At the r²SCAN level, calcium selenite (CaSeO₃) (space group #14) shows a computed band gap of 4.82 eV. At the r²SCAN+U+rVV10 level, CoCl₂·2H₂O (space group #12) shows a volume of 11.8 Å³/atom. In the lab, CoCl2·2H2O (C2/m) shows a volume of 12.02 Å³/atom (5 K, diffraction). At the HSE06 level, Mg₂ScTaO₆ (space group #146) shows a volume of 10.9 Å³/atom. At the r²SCAN+rVV10 level, BiMgO₂I (space group #99) shows a density of 6.29 g/cm³, an energy above competing phases of 106 meV/atom and a cohesive energy of 4.07 eV/atom. According to r²SCAN+U, ZnCo₂F₆ (space group #136) has a density of 4.71 g/cm³. At the r²SCAN level, VCr2Ge2 (space group Pbcm) shows a largest atomic moment of 2.96 μB, a magnetisation of 0.00 T, a size of the spin polarisation at Fermi level of 0.0 % and a lead of parallel spins over the best other order of -211.8 meV per magnetic atom. At the r²SCAN level, ZrTi4Zn2 (space group I4/mmm) shows a largest atomic moment of 0.92 μB, a magnetisation of 0.00 T, a size of the spin polarisation at Fermi level of 0.0 % and a lead of parallel spins over the best other order of -32.9 meV per magnetic atom. At the r²SCAN level, Rb₂PdI₅ (space group #12) shows a volume of 43.7 Å³/atom. According to r²SCAN+rVV10, potassium hexaiodotellurate (K₂TeI₆) (space group #148) has a density of 4.27 g/cm³, an energy above competing phases of 16 meV/atom and a cohesive energy of 2.29 eV/atom. At the r²SCAN level, CoNi (space group #166) shows a largest atomic moment of 1.93 μB, a magnetisation of 1.39 T, a size of the spin polarisation at Fermi level of 71 % and a lead of parallel spins over the best other order of 25 meV per magnetic atom. Experimentally, CoNi (alloy, Fm-3m) has an ordered moment of 1.8 μB (for Co, neutron diffuse scattering) and a saturation moment per atom of 1.235 μB (magnetic induction). At the HSE06 level, Zn2In2Te5 (space group C2) shows a computed band gap of 1.70 eV. At the r²SCAN level, Ce₂Co₃Ge₅ (space group #72) shows a magnetic moment of 0.00 μB/atom.